DFT results

Within r²SCAN+D4, GdAlO3 perovskite [Pnma] is found to have a single-crystal elastic constant C33 of 402 GPa, a single-crystal elastic constant C44 of 150 GPa and a single-crystal elastic constant C66 of 162 GPa.
Within DFT-r2SCAN, Tl2Hg3Te4 [C2/c] is found to have an a-axis lattice constant of 13.034 Å, a b lattice parameter of 7.421 Å, a c of 14.250 Å and a β angle of 117.24 deg.
Within HSEsol, PbSiO3 [P2/c] is found to have a computed VBM–CBM gap of 4.16 eV.
Ba2CuTeO6 [C2/m] was studied in DFT-PBE (remark: it relaxed far from the starting structure), where its heat of formation equals -1.75 eV per atom.
TbPO4 [I4_1/amd] was studied in B3LYP, where its polycrystalline shear modulus G equals 62.8 GPa, its Young's modulus (isotropic average) equals 164 GPa, its polycrystalline Poisson's ratio ν equals 0.305, its single-crystal elastic constant C11 equals 257 GPa, its single-crystal elastic constant C12 equals 26.3 GPa and its single-crystal elastic constant C13 equals 94.5 GPa.
Within DFT-HSE06, perovskite NdGaO3 (remark: 4f levels left out) is found to have a computed Eg^dir of 5.68 eV. When it is measured, the smallest direct gap is 6.29 eV (generalized ellipsometry).
Within DFT-PBE, MnIrSn [F-43m] is found to have a mean atomic volume of 19.3 A^3/atom. In the lab, it shows a volume of 19.69 Å³/atom (diffraction).
Within optB88-vdW, tephroite (Mn2SiO4) is found to have a B0 of 122 GPa. Experimentally, Mn2SiO4 (Pnma) has a bulk modulus of 129 GPa.
Within LAK, NbFeSb [F-43m] is found to have a net magnetization of 0.00 Bohr magnetons per atom.
chalcopyrite AgInS2 [I-42d] was studied in LAK, where its a-axis lattice constant equals 6.030 Å and its c equals 11.447 Å. When it is measured, a = 5.828, c = 11.19 Å (chalcopyrite, L.T., 298 K).
Within G₀W₀@r²SCAN, plus r²SCAN's shift by spin-orbit coupling, bismuthinite (Bi2S3) (after r2SCAN+rVV10 structural relaxation) is found to have a computed Eg^dir of 1.52 eV. Experiment gives Bi2S3 (Pnma) a smallest direct gap of 1.7 eV (electrodeposited film).
Within DFT-PBEsol, Fe2B2O5 [P-1] is found to have a spin moment per Fe atom of 3.34 μB.